Simulation summary

According to PET-OMat-S+D3(BJ) (machine-learned potential), rhombohedral LaBiFe<sub>2</sub>O<sub>6</sub> in R3, #146 (-4.5% biaxial strain in the (11-20) plane) has a volume of 11.6 Å^3/atom.
At the PBE level, tetragonal Dy<sub>2</sub>NiAl<sub>12</sub> in P4/nbm, #125 shows a volume of 18.7 Å^3/atom.
According to r2SCAN, Ta2NbN3 in Imm2 has a volume of 11.4 Å^3/atom.
According to r²SCAN+rVV10, GeSi3C3Sn in P3m1 (at 3 GPa) has a volume of 13.6 Å^3/atom.
According to PBE, trigonal GeSi<sub>3</sub> in P3m1, #156 (+3% biaxial strain in the (0001) plane) has a volume of 22.4 Å^3/atom.
At the PBE level, Heusler Co<sub>2</sub>FeSi shows a volume of 11.1 Å^3/atom.
According to PBEsol, cubic Ca<sub>2</sub>Ta<sub>2</sub>O<sub>7</sub> in Fd-3m, #227 (+0.75% biaxial strain in the (111) plane) has a volume of 13.0 Å^3/atom. As measured, unstrained Ca2Ta2O7 (Fd-3m) has a volume of 12.67 Å³/atom (diffraction).
According to PBE, FeIr2Ni4Ge in P4/mmm (-0.5% biaxial strain in the (100) plane) has a volume of 12.3 Å^3/atom.
At the MEAM (force field) level, cubic V<sub>2</sub>Ni in Fm-3m, #225 shows a volume of 15.8 Å^3/atom.
At the PET-MAD-S 1.6 (machine-learned potential) level, trigonal Mg<sub>2</sub>Zn<sub>2</sub>SSe<sub>3</sub> in P3m1, #156 (+1% biaxial strain in the (0001) plane) shows a volume of 24.0 Å^3/atom.
According to PBE, cubic VNiSi in F-43m, #216 has a volume of 13.8 Å^3/atom.
According to PBE, SrCaRu2O6 in I-42m (+1.5% biaxial strain in the (100) plane) has a volume of 12.3 Å^3/atom.
At the PBEsol level, HfTi3Si8 in C222 shows a volume of 14.4 Å^3/atom.
According to PET-OMat-S (machine-learned potential), Pt4SiGe3 in Pm (-2.4% biaxial strain in the (001) plane) has a volume of 18.2 Å^3/atom.
At the r2SCAN level, Al2NP in P3m1 shows a volume of 14.9 Å^3/atom.
At the SevenNet-0 (machine-learned potential) level, orthorhombic Sr<sub>2</sub>CaFeO<sub>4</sub> in Pmmm, #47 shows a volume of 15.8 Å^3/atom.